Computed values

## hexagonal CoMnAs (P63/mmc, No. 194)
r²SCAN results
volume: 13 Å³/atom

## FeSnF6 (P-1)
r²SCAN+U results
computed least direct gap: 1.90 eV

## MgCu2-type Fe2Zr
GGA-PBE results
volume: 14 Å³/atom
expt.: volume = 14.83 Å³/atom (diffraction)

## tetragonal Fe2Ca3O6 (I4/mmm, No. 139)
r²SCAN+U results
density: 3.97 g/cm³

## Nb2Os3Si (P63/mmc)
r²SCAN results
volume: 15 Å³/atom

## cubic Ir7Hf4Si6 (Im-3m, No. 229), no spin
GGA-PBE results
formation energy: -1.0 eV/atom

## hexagonal Tl2Eu (P63/mmc, No. 194)
r²SCAN results
shear modulus: 23 GPa
Young's modulus: 57 GPa

## trigonal K2S2O6 (P321, No. 150)
r²SCAN results
magnetic moment: 0.0 μB/atom

## Lu2Y3P4 (C2/m)
r²SCAN results
volume: 24 Å³/atom

## CsAuCl3 (Pm-3m)
r²SCAN+rVV10 results
magnetic moment: 0.0 μB/atom

## CuNiF5 (C2/c)
r²SCAN+U results
formation energy: -1.9 eV/atom

## Sc3Zr3N2S4 (R3m)
r²SCAN results
shear modulus: 97.6 GPa
Young's modulus: 240 GPa

## FeInCl3 (C2/c)
r²SCAN+U+rVV10 results
computed least direct gap: 2.39 eV

## MnNiBi (F-43m)
r²SCAN results
magnetic moment: 1.4 μB/atom

## CeRe4Al2 (Cmmm)
GGA-PBE results
formation energy: -0.1 eV/atom

## orthorhombic Bi2Cd2Rb (Pnma, No. 62)
LDA results
formation energy: -0.2 eV/atom

## cubic Be4O13S3 (P-43m, No. 215)
GGA-PBE results
magnetic moment: 0.0 μB/atom

## trigonal Ta5C3Sb (P-3m1, No. 164)
r²SCAN+rVV10 results
density: 13.40 g/cm³
energy above competing phases: 40 meV/atom
cohesive energy: 8.12 eV/atom
states at Fermi level: 0.34 per eV per atom

## orthorhombic Cu3NaO2 (Ibam, No. 72)
HSE results
computed least direct gap: 2.31 eV

## hexagonal AlRhTh (P-62m, No. 189)
r²SCAN results
computed band gap: 0.0 eV

## rhombohedral Ta2Sn3Hf2O12 (R3m, No. 160)
HSE results
computed least direct gap: 3.33 eV

## rhombohedral TiBaO3 (R3m, No. 160)
r²SCAN results
magnetic moment: 0.0 μB/atom

## monoclinic Sn3PbSrCs2 (P21/m, No. 11)
r²SCAN results
volume: 44 Å³/atom

## Li2Fe3OsO8 (Cc)
r²SCAN+U results
volume: 10 Å³/atom

## RbPaS3 (Pm-3m)
an optimally tuned hybrid (PBE-based) results
tuned share of exact exchange at short range: 26.0 %
spread of the Wannier function that it's tuned on: 2.52 Å²

## rhombohedral VPSe3 (R-3, No. 148)
HSE06+D3 results
largest atomic moment: 2.40 μB
magnetisation: 0.00 T
lead of parallel spins over the best other order: -168 meV per magnetic atom

## PbIF (R-3m)
r²SCAN+rVV10 results
volume: 29 Å³/atom
expt.: PbIF (P4/nmm): volume = 26.33 Å³/atom (293 K, diffraction)

## cubic SiO2 (I-43m, No. 217)
evGW0 from PBE results
least direct gap by evGW0: 10.10 eV
expt.: SiO2 (P42/mnm): optical gap = 8.75 eV (single crystal, 290 K, optical absorption threshold)

## orthorhombic FeMnLiO3 (C2221, No. 20)
r²SCAN+U results
computed least direct gap: 2.11 eV

## rhombohedral Ba4S3Cl2 (R-3m, No. 166), gap: HSE06
the Bethe-Salpeter equation (on r²SCAN's bands, from HSE06's gap) results
photon energy of the first bright exciton (counted from HSE06's gap): 3.16 eV

## orthorhombic ThZn2Se4 (Cccm, No. 66)
r²SCAN+rVV10 results
magnetic moment: 0.0 μB/atom

## MnF3 (C2/m)
PBE+U results
formation energy: -2.7 eV/atom
expt.: MnF3 (C2/c): formation enthalpy = -1071.1 kJ/mol (298 K)